Simulation summary

monoclinic Si₅C₃ (space group #6), uniaxially strained by +1% along [100]
functional: PET-MAD-S 1.6 (machine-learned potential)
E(ε) − E(0): 1.044 meV per atom
σ_uniaxial (tensile > 0): 2.804 GPa

WMoO6 (space group P4/n)
functional: PET-OMat-S (machine-learned potential)
V/N: 14.1 Å^3/atom

Ga5P3As2 (space group Imm2)
functional: PET-OMAD-S+D3(BJ) (machine-learned potential)
lowest ω_opt(Γ) (< 0 if imaginary): 61.20 1/cm

orthorhombic BiK₂SbF₁₂ (space group #65), uniaxially strained by +3% along [100]
functional: DFT-PBEsol
V/N: 17.8 Å^3/atom

hexagonal AlBNP (space group #187), ε_biax = -0.8% in the (0001) plane
functional: PET-OMat-S+D3(BJ) (machine-learned potential)
V/N: 14.0 Å^3/atom

monoclinic RuW₃ (space group #10)
functional: DFT-PBE
average DOS within approximately ±0.2 eV of the Fermi level: 0.881 states/eV per atom
average v_F: 4.380 10⁵ m/s

rock-salt SrTe (space group Fm-3m), +1.5% biaxial strain in the (001) plane
functional: DFT-PBEsol
lowest ω_opt(Γ) (< 0 if imaginary): 107.0 1/cm
mean clamped-ion dielectric constant: 6.136

rhombohedral AlGa₇P₂As₆ (space group #146)
functional: DFT-HSE06
computed E_g: 0.30 eV

monoclinic Ga₃In₂P₅ (space group #5)
functional: GFN1-xTB (tight binding)
incompressibility: 72 GPa

tetragonal ZrSi₄C₅ (space group #82)
functional: GFN1-xTB (tight binding)
remark: doubtful
hole effective mass m_h* harmonically averaged over directions: 4.513 mₑ

zinc-blende GaN
functional: DFT-PBEsol
static ε_r: 10.5
experiment: static permittivity 9.3 (zincblende)

trigonal ZnMgSSe (space group #156)
functional: DFT-r2SCAN
computed direct band gap: 2.598 eV

Ge₂PtS₃Se₃, 2D slab, +0.5% in-plane biaxial strain
functional: DFT-PBE
computed direct band gap: 0.681 eV

trigonal Ta₂Fe₄O₉ (space group #165), ε_biax = +1.5% in the (0001) plane
functional: DFT-r2SCAN
magnetic moment per atom: 1.07 μB per atom

MoReS4 (space group P-6m2)
functional: DFT-PBEsol
remark: doubtful: it includes the strain energy of another functional's geometry
enthalpy of formation: -0.66 eV per atom

ScGaN2 (space group P3m1)
functional: DFT-PBEsol
V/N: 12.8 Å^3/atom

hexagonal CrLaGe₃ (space group #194), ε_biax = -3% in the (0001) plane
functional: revPBE
magnetic moment per atom: 0.25 μB per atom
experiment: unstrained CrLaGe3 (hexagonal, P63/mmc): saturation moment per atom 0.25 μB

orthorhombic CuGdSrSe₃ (space group #62)
functional: PBE+U
V/N: 25.4 Å^3/atom

VMnAs (space group P4/nmm), +1.5% biaxial strain in the (100) plane
functional: DFT-PBEsol
remark: doubtful: the cells may differ in a second way, such as a distortion that only some of them made, so their differences needn't come from the stated change
density: 7.422 g/cm^3
mean distance to the closest neighbouring atom: 2.467 Å
minimum distance from V to its nearest neighbors: 2.505 Å
maximum distance from V to its first-shell neighbors: 2.816 Å
lattice strain perpendicular to the (100) planes: -2.797 %

rhombohedral Cu₃InO₂ (space group #166), ε_biax = +3.6% in the (0001) plane
functional: CHGNet 0.3.0 (machine-learned potential)
remark: without LO-TO splitting
highest phonon wavenumber at q = 0 (without LO–TO splitting): 499 1/cm

hexagonal MnK₆Se₄ (space group #186), spin-unpolarized
functional: DFT-PBEsol
cell parameter a: 10.10 Å
lattice parameter c: 7.816 Å
density: 2.911 g/cm^3
mean distance to the closest neighbouring atom: 2.841 Å
experiment: MnK6Se4 (P63mc): a = 10.263, c = 7.885 Å (diffraction)

orthorhombic Al₂CO (space group #46)
functional: DFT-r2SCAN
remark: doubtful: it includes the strain energy of another functional's geometry
relative energy vs. R3m ordering: -74.25 meV per atom

TaNbCN (space group Amm2), started as Amm2
functional: DFT-PBEsol
enthalpy of formation: -0.91 eV per atom

graphite (C) (space group #194), ε_biax = -0.5% in the (0001) plane
functional: r2SCAN+rVV10
E(ε) − E(0): 2.075 meV per atom
average in-plane normal stress (+ tensile, − compressive): -6.658 GPa